Calculated properties

Compound; Space group; Case; Functional; Remark; Result; measured
LiYPt2; Fm-3m; -; PBEsol; -; energy of formation -0.8 eV/atom; -
VMoH4; P4/mmm; -; r2SCAN; -; "highest vibration at Γ, without the longitudinal shift 1353 cm⁻¹; lowest optical vibration 201 cm⁻¹; frequency of H in step with its own copies 1229 cm⁻¹"; -
KTeO2F; Cm; -; HSE06; -; calculated least direct gap 4.19 eV; -
IrSCl; Pmmn; start: r²SCAN; G₀W₀@r²SCAN; -; "least direct gap by G0W0 from r2SCAN 1.09 eV; excess of the least direct gap over the band gap by G0W0 from r2SCAN 0.08 eV"; -
MgMnI4; R-3m; -; r²SCAN+rVV10; -; "electrons' least distance to the next band, among the states near their edge 0.22 eV; holes' least distance to the next band, among the states near their edge 0.01 eV"; -
Zr6TcAs2; P-62m; -; r2SCAN; -; "phonon-limited resistivity at 300 K along the best direction in r2SCAN 72.28 μΩ cm; ratio of the highest to the lowest resistivity by direction in r2SCAN 4.51; phonon-limited resistivity at 77 K by Ziman's formula in r2SCAN 27.67 μΩ cm; rise of the phonon-limited resistivity with temperature at 300 K in r2SCAN 0.352 % per K; Drude lifetime of the electrons at 300 K in r2SCAN 4.5 fs; plasma energy in r2SCAN 2.68 eV"; -
HgIn2Se4; P21/m; -; r2SCAN; -; mean electron mass 0.11 m_e; -
TmPd4Al; I4/mmm; element: Al; r2SCAN; -; mean screening shift of Al 2p3/2 0.36 eV; -
Rb2SnBr2Cl2; I4/mmm; -; r²SCAN+rVV10; -; net moment 0.0 μB/atom; -
NaLi5Sn2; R-3m; -; r2SCAN; -; energy of formation -0.4 eV/atom; -
NaCdAsTe3; R3m; -; r2SCAN; -; energy of formation -0.4 eV/atom; -
Na2V3O6F5; Cc; -; r2SCAN; -; net moment 0.0 μB/atom; -
Cs2TeI6; Fm-3m; -; r²SCAN+rVV10; -; lowest frequency by r2SCAN with dispersion forces among the optical phonons at the zone's centre and the waves that double the cell 16 cm⁻¹; -
Zn2PCl; P-4m2; -; r²SCAN+rVV10; -; "shear modulus 24.9 GPa; Young's modulus 64.8 GPa"; -
PdSi3P4; I-42m; -; r2SCAN; -; electronic permittivity 16.36; -
RbSbS2; C2/c; gap: HSE06, wavelength: 589, thickness: 500; an independent-particle absorption spectrum (r²SCAN, shifted to HSE06's gap); on HSE06's gap; "absorption coefficient at 589 nm 0.00 per μm; limiting solar efficiency of a film 500 nm thick 8.7 %; refractive index at 589 nm 2.45; birefringence at 589 nm 0.766"; -
K2Sn2O3; Cm; -; PBEsol; -; net moment 0.0 μB/atom; -
HfZr5; P-62m; -; PBEsol, quasi-harmonic to first order; -; "mean linear thermal expansion at 300 K by PBEsol 6.0 10⁻⁶/K; mean linear thermal expansion from 300 to 1000 K by PBEsol 6.3 10⁻⁶/K; mean Grüneisen parameter at 300 K by PBEsol 0.98; thermal pressure coefficient at 300 K by PBEsol 1.82 MPa/K"; -
Zr3Zn; P4/mmm; -; linear response in PBEsol; -; electron-phonon coupling λ 0.79; -
AgAuCl2; C2/m; -; HSE06; -; calculated least direct gap 2.85 eV; -
ScBeSi; P63/mmc; -; r2SCAN; -; resistivity at 300 K of a square wire 8 nm wide in r2SCAN 25.6 μΩ cm; -
Tl2AcAuTe3; R3m; -; r²SCAN+rVV10; -; volume 35 Å³/atom; -
SrAu; Pm-3m; -; r²SCAN, for the best-conducting or the mean polarisation; above a zero of ε1 at 2.48 eV that is too damped to count; energy of the lowest plasmon for the best-conducting or the mean polarisation 9.87 eV; -
RbNbSeS2; Cmc21; gap: HSE06, wavelength: 589, thickness: 500; r²SCAN with independent particles and HSE06's gap, at long wavelengths; -; "long-wave refractive index by independent particles 2.75; long-wave birefringence by independent particles 0.754"; -
YCoAlSi; Cmcm; wavelength: 633, thickness: 10; PBEsol; -; "chroma C* 6; share of sunlight that a flat surface absorbs 43 %; share of daylight that a film 10 nm thick passes 37 %; width of the hyperbolic range of photon energy 0.00 eV"; -
KLi2NbS4; I-42m; -; G₀W₀@r²SCAN; -; "least direct gap by G0W0 from r2SCAN 3.77 eV; excess of the least direct gap over the band gap by G0W0 from r2SCAN 0.00 eV"; -
LiI·H2O; Pmma; -; the Bethe-Salpeter equation (on r²SCAN's bands); -; "binding energy of the lowest singlet exciton by the Bethe-Salpeter equation 0.534 eV; height of the first bright exciton above the lowest singlet 101 meV; height of the lowest singlet exciton above the lowest triplet 129.3 meV"; -
Sr2Cd3O5; R3m; -; r2SCAN; -; "calculated Kane energy of the transition across the least direct gap 1.56 eV; calculated height of the onset of absorption above the band gap 0.12 eV"; -
Na4Al3Si3O12(NO3); Ccc2; -; r2SCAN; -; net moment 0.0 μB/atom; -
C15 LaOs2; Fd-3m; -; r2SCAN; -; volume 19 Å³/atom; volume 19.29 Å³/atom (diffraction)
NaCdO(OH); Cmcm; -; HSE06; -; calculated band gap 1.7 eV; -
Sn3S2Cl2; R-3m; -; HSE06; -; calculated least direct gap 0.86 eV; -